DFT results

MACE-MPA-0 (machine-learned potential) run on lithium sodium sulfate (NaLiSO₄) (P6₃) finished: atomic volume = 13.5 Å³/atom [observed: NaLiSO4 (P31c): volume = 11.83 Å³/atom (296 K, diffraction)]
PBE run on InAl₅ (C2/m) finished: D(E) averaged from about 0.2 eV below to about 0.2 eV above E_F = 0.415 states/eV per atom
PET-OMAD-S (machine-learned potential) run on wurtzite indium nitride (remark: without LO-TO splitting) finished: maximum zone-center phonon frequency (no LO-TO splitting) = 554 cm^-1 [observed: InN (F-43m): highest zone-centre phonon = 457 cm⁻¹ (film, Raman scattering)]
r²SCAN run on WMoN (R3m), external pressure of 1.5 GPa finished: atomic volume = 12.0 Å³/atom
PBEsol run on calcium selenogallate (CaGa₂Se₄) (I4̄) finished: electron band mass = 0.24 mₑ
PBEsol run on BiNiO3 (R3c) finished: atomic volume = 11.1 Å³/atom
PBEsol run on Y₂GeSiO₇ (C2/m), under uniaxial strain of -1% in the [100] direction finished: lattice parameter a = 10.57 angstrom, cell parameter along the b axis = 9.111 angstrom, c = 6.909 angstrom, density = 4.381 g/cm³, avg. NN distance r_NN = 1.787 angstrom, shortest Ge–neighbor distance in the first coordination shell = 1.735 angstrom
PBEsol run on Fe2Pt3CoNi2 (Pmm2) finished: density = 14.42 g/cm³, avg. NN distance r_NN = 2.565 angstrom, lattice parameter a = 3.678 angstrom, cell parameter along the b axis = 3.700 angstrom, c = 7.387 angstrom, mean Co-site bond distance (CN = 12) = 2.605 angstrom
PBE run on Si3C2Sn (P3m1), +1.2% biaxial strain in the (0001) plane finished: atomic volume = 16.4 Å³/atom
PET-OMat-S (machine-learned potential) run on PbFeO2 (P4/mmm) finished: G_H = 30.98 GPa, VRH-averaged elastic modulus E = 84.30 GPa, second-order elastic constant C11 = 142.9 GPa, second-order elastic constant C12 = 79.65 GPa, second-order elastic constant C13 = 76.30 GPa, second-order elastic constant C33 = 157.2 GPa
PBEsol run on Bi₂RuFeO₆ (R3), -3% biaxial (112̄0) strain at constant perpendicular cell length (remark: doubtful) finished: spin polarisation in the vicinity of the Fermi level = -73.14 %, largest atomic spin magnetic moment = 1.480 Bohr magnetons, strain-induced change in total energy = 25.19 meV atom⁻¹
PET-MAD-S 1.6 (machine-learned potential) run on hexagonal close-packed zirconium finished: G_H = 31.86 GPa, VRH-averaged elastic modulus E = 84.68 GPa, second-order elastic constant C11 = 133.8 GPa, second-order elastic constant C12 = 67.31 GPa, second-order elastic constant C13 = 46.04 GPa, second-order elastic constant C33 = 156.3 GPa [observed: shear modulus = 35 GPa (hcp), Young's modulus = 95 GPa (298 K, commercial purity), C11 = 143.4 GPa (hcp, single crystal, 298 K), C12 = 73 GPa (hexagonal, single crystal, 298 K), C13 = 67 GPa (hexagonal, single crystal, 298 K), C33 = 164.8 GPa (single crystal, ultrasonic)]
WC run on Co₂NiCu (R3m) finished: D(E) averaged from about 0.2 eV below to about 0.2 eV above E_F = 0.865 states/eV per atom, mean Fermi velocity ⟨v_F⟩ = 3.292 10⁵ m/s, spin polarisation in the vicinity of the Fermi level = -59.10 %, largest atomic spin magnetic moment = 1.645 Bohr magnetons
LDA+SOC run on Ti₂SeTe₃ (P3m1) finished: calculated energy band gap = 0.00 eV
PBEsol run on tin dioxide (SnO₂) (P4₂/nmc) (remark: without LO-TO splitting) finished: maximum zone-center phonon frequency (no LO-TO splitting) = 703 cm^-1 [observed: SnO2 (rutile, P42/mnm): highest zone-centre phonon = 782 cm⁻¹ (single crystal, B2g, Raman active)]
HSE06@PBE run on In₂SeS (R3m) finished: calculated direct band gap = 0.968 eV
PBE+D3(BJ) run on 1T-hafnium disulfide, biaxial ε_∥ = +0.8%, (0001) plane finished: atomic volume = 21.8 Å³/atom
GFN1-xTB (tight binding) run on B4N3P (Cm) finished: hole effective mass m_h* harmonically averaged over directions = 0.545 mₑ
WC run on PtNiCu₃ (R3m) finished: calculated energy band gap = 0.00 eV
r²SCAN+rVV10 run on LaPt3B (P6/mmm), -0.8% biaxial strain in the (0001) plane finished: D(E) averaged from about 0.2 eV below to about 0.2 eV above E_F = 0.384 states/eV per atom
PBEsol run on ZrHfN₂ (P6̄m2) finished: atomic volume = 11.6 Å³/atom
PW91+SOC run on magnesium silicon nitride (MgSiN₂) (P3m1), with the lattice vectors of MgGeN₂ finished: calculated energy band gap = 1.10 eV [observed: unstrained MgSiN2 (Pna21): band gap = 5.6 eV (X-ray emission and absorption)]
rev-vdW-DF2 run on GeMo₂SnTe₆ (R3) finished: lattice parameter a = 7.228 angstrom, c = 19.23 angstrom, density = 6.580 g/cm³, avg. NN distance r_NN = 2.765 angstrom, shortest Sn–neighbor distance in the first coordination shell = 3.024 angstrom, distance from Sn to its farthest first-shell neighbor = 3.707 angstrom
r²SCAN run on Ge5SiN8 (R-3m), -3.6% uniaxial strain along [1-100], other dimensions held (remark: doubtful) finished: hole effective mass m_h* harmonically averaged over directions = 0.983 mₑ